Computed values

We ran r2SCAN+rVV10 on BaHgSbH in P3m1 and found that its heat of formation is -0.68 eV per atom. We ran r²SCAN on Ta$_{5}$Mo$_{3}$ in P2/m, No. 10 and found that its Ta 5d contribution to N(E$_{F}$) in states per eV per Ta atom is 0.70 and its Mo 4d contribution to N(E$_{F}$) in states per eV per Mo atom is 0.57. When Cs$_{2}$RhSe$_{2}$ in Immm, No. 71 is calculated with HSE06, the maximum absolute local magnetic moment on Rh (atomic-sphere integration) is 0.73 μB. We ran r²SCAN on LaAu$_{8}$Zn$_{4}$ in I4/mmm, No. 139 and found that its 5d orbital population per La atom (occupied states) is 2.4, its occupied La 5d band center relative to the Fermi level is -3.41 eV, its 4f orbital population per La atom (occupied states) is 0.2, its occupied La 4f band center relative to the Fermi level is -2.70 eV, its 5d orbital population per Au atom (occupied states) is 9.7 and its occupied Au 5d band center relative to the Fermi level is -4.81 eV. We ran r²SCAN on calcium hexafluorotitanate in Fm$\bar{3}$m, No. 225 and found that its electric field gradient V$_{zz}$ at Ca is 0.00 ×10²¹ V/m², its electric field gradient V$_{zz}$ at Ti is 0.00 ×10²¹ V/m², its electric field gradient V$_{zz}$ at F is 6.22 ×10²¹ V/m² and its EFG asymmetry parameter η at the F site is 0.00. When C13H13BrN2O5 in P21 is calculated with r2SCAN+rVV10, the hole effective mass m$_{h}$* at 2° from [001] is 4.9 mₑ and the hole mass 2° off the bc-plane normal is 24 mₑ. When Tl$_{3}$PaSn$_{2}$S$_{6}$ in C2/m, No. 12 is calculated with r2SCAN+rVV10, the energy above the hull (EAH) is 0.0 meV atom⁻¹, the cohesion energy is 4.17 eV per atom, the mass per unit volume is 6.59 g/cc and the energy of formation including the spin-orbit interaction is -0.860 eV per atom. We ran r²SCAN on MgTiNi$_{2}$Sn$_{2}$ in R3m, No. 160 and found that its electric field gradient V$_{zz}$ at Mg is -0.08 ×10²¹ V/m², its EFG asymmetry parameter η at the Mg site is 0.00, its Mg quadrupolar coupling constant C$_{Q}$ (absolute value) is 0.396 MHz, its Mg NQR frequency ν$_{NQR}$ (highest line) is 0.119 MHz, its electric field gradient V$_{zz}$ at Ti is 0.69 ×10²¹ V/m² and its EFG asymmetry parameter η at the Ti site is 0.00. We ran r2SCAN shifted to the HSE06 gap on Li2PO2N in Cmc21 and found that its static index of refraction (electronic only) is 1.68, its optical dielectric constant is 2.84, its index of refraction at 589 nm is 1.70, its long-wavelength Δn is 0.060, its Δn at 589 nm is 0.064 and its Abbe no. is 71. When CaRhSn$_{2}$ in Cmcm, No. 63 is calculated with r²SCAN, the ρλ along the worst axis is 24.6 ×10⁻¹⁶ Ω m². We ran r2SCAN+U on TlBi$_{2}$FeO$_{6}$ in P2$_{1}$/c, No. 14 and found that its mean atomic volume is 13.4 Å³/atom. When SrNiCr$_{2}$O$_{8}$ in R$\bar{3}$, No. 148 is calculated with r2SCAN+U, the C11 is 126 GPa, the C12 is 41.0 GPa, the C13 is 40.6 GPa, the C33 is 79.5 GPa, the C44 is 39.5 GPa and the C14 is 12.2 GPa. We ran r2SCAN+rVV10 on NaLuCl$_{4}$ in Pbcn, No. 60 and found that its bulk elastic modulus is 23 GPa. We ran r²SCAN on La$_{2}$Cu$_{2}$O$_{5}$ in C2/c, No. 15 and found that its total magnetic moment per atom is 0.00 Bohr magnetons per atom. When Rb$_{2}$NbCl$_{5}$F in I4mm, No. 107 is calculated with r2SCAN+rVV10, the mean atomic volume is 26.7 Å³/atom. We ran r²SCAN on RaAuF$_{6}$ in P$\bar{1}$, No. 2 and found that its minimum gold–fluorine bond distance d$_{min}$ is 1.94 angstrom and its minimum radium–fluorine bond distance d$_{min}$ is 2.78 angstrom. Measurements on CrVO4 (orthorhombic CrVO4-type (phase III), Cmcm) find a bulk modulus of 63 GPa (300 K, high-pressure powder XRD). We ran r2SCAN+U on α-MnMoO4-type chromium vanadate and found that its shear modulus μ is 63.2 GPa, its elastic modulus is 168 GPa, its Poisson coefficient is 0.33, its mass per unit volume is 3.93 g/cc, its bulk modulus under hydrostatic loading is 161 GPa and its A$_{U}$ is 0.58. When La$_{6}$CoI$_{10}$ in P$\bar{1}$, No. 2 is calculated with r2SCAN+rVV10, the average net Bader charge per La atom is 1.52 e, the average net Bader charge per Co atom is -2.24 e and the average net Bader charge per I atom is -0.69 e. When TlCoF$_{3}$ in Pm$\bar{3}$m, No. 221 is calculated with HSE06, the computed E$_{gap}$ is 4.76 eV. When GeIrTe$_{4}$ in C2/m, No. 12 is calculated with r2SCAN+rVV10, the plasma frequency is 3.63 eV, the v$_{F}$,rms is 5.35 ×10⁵ m/s, the ρλ is 21.4 ×10⁻¹⁶ Ω m², the lowest free-carrier plasma energy is 2.98 eV, the largest principal value of ω$_{p}$ is 4.04 eV and the best-axis ρλ is 17.6 ×10⁻¹⁶ Ω m². We ran HSE06 on SrLaNiO$_{4}$ in Cmcm, No. 63 and found that its computed energy gap for one spin direction is 3.52 eV. When Sc$_{2}$RhPd$_{5}$ in Pbam, No. 55 is calculated with r²SCAN, the plasma frequency is 3.85 eV, the v$_{F}$,rms is 3.36 ×10⁵ m/s, the ρλ is 12.3 ×10⁻¹⁶ Ω m², the lowest free-carrier plasma energy is 3.51 eV, the largest principal value of ω$_{p}$ is 4.31 eV and the best-axis ρλ is 9.74 ×10⁻¹⁶ Ω m². When Y$_{2}$NiPtC in P4/mmm, No. 123 is calculated with r²SCAN, the interband ε$_{2}$ at 0.5 eV is 36, the interband ε$_{2}$ at 0.75 eV is 20, the interband ε$_{2}$ at 1 eV is 16, the interband ε$_{2}$ at 1.25 eV is 14, the interband ε$_{2}$ at 1.5 eV is 18 and the interband ε$_{2}$ at 2 eV is 18. When Mg$_{30}$ZnCoO$_{32}$ in P4/mmm, No. 123 is calculated with r2SCAN+U, the average net Bader charge per Mg atom is 1.74 e, the average net Bader charge per Zn atom is 1.30 e, the average net Bader charge per Co atom is 1.32 e and the average net Bader charge per O atom is -1.72 e. When Cu$_{3}$(PF$_{6}$)F$_{6}$ in Im$\bar{3}$m, No. 229 is calculated with r²SCAN, the heat of formation is -2.10 eV per atom. We ran r²SCAN on FeCo2 in I4/mmm and found that its volume dependence of the magnetic moment, ∂ln m/∂ln V is 0.34 and its bulk modulus under hydrostatic loading is 205 GPa. We ran r²SCAN on Ca4PtAu3 in Pmm2 and found that its C11 is 69.6 GPa, its C12 is 45.9 GPa, its C13 is 35.8 GPa, its C22 is 88.1 GPa, its C23 is 49.7 GPa and its C33 is 103 GPa. We ran r²SCAN on La$_{2}$MgRh$_{4}$Ga$_{3}$ in P$\bar{4}$m2, No. 115 and found that its unscreened Drude plasma energy is 3.40 eV, its minimum Drude plasma frequency over polarization directions is 3.03 eV, its energy of the lowest-lying plasmon is 12.91 eV, its solar energy absorption of an opaque layer is 41 %, its visible light transmission (VLT) through a 10 nm film is 21 % and its hyperbolic bandwidth is 0.00 eV. We ran HSE06 on ordered Sn$_{3}$AsTe$_{1.5}$S$_{0.5}$ in C2/m, No. 12 and found that its computed E$_{gap}$ is 0.00 eV. When CaRh$_{2}$Zn$_{2}$ in P4/mbm, No. 127 is calculated with r²SCAN, the electric field gradient V$_{zz}$ at Zn is -2.64 ×10²¹ V/m², the EFG asymmetry parameter η at the Zn site is 0.99, the Zn quadrupolar coupling constant C$_{Q}$ (absolute value) is 7.80 MHz and the Zn NQR frequency ν$_{NQR}$ (highest line) is 2.07 MHz. When LaYIr$_{2}$Ga$_{4}$ in Amm2, No. 38 is calculated with r²SCAN, the 5d orbital population per La atom (occupied states) is 2.2, the occupied La 5d band center relative to the Fermi level is -2.93 eV, the 4f orbital population per La atom (occupied states) is 0.2, the occupied La 4f band center relative to the Fermi level is -1.90 eV, the 4d orbital population per Y atom (occupied states) is 1.9 and the occupied Y 4d band center relative to the Fermi level is -2.78 eV. When Tl(HF)2(AsF6) in C2/m is calculated with r²SCAN, the energy above the hull (EAH) is 28 meV atom⁻¹, the cohesion energy is 3.47 eV per atom, the mass per unit volume is 4.11 g/cc and the energy of formation including the spin-orbit interaction is -2.060 eV per atom.